Computed values

Compound; Space group; System; Functional; Calculated direct band gap [eV]; experiment
SiO2; I41/amd; -; DD-PBE0; 10.60; SiO2 (P42/mnm): optical gap = 8.75 eV (single crystal, 290 K, optical absorption threshold)
ordered Sr0.5Ca0.5S; P4/mmm, No. 123; -1.5% biaxial strain in the (001) plane; EV93; 2.889; -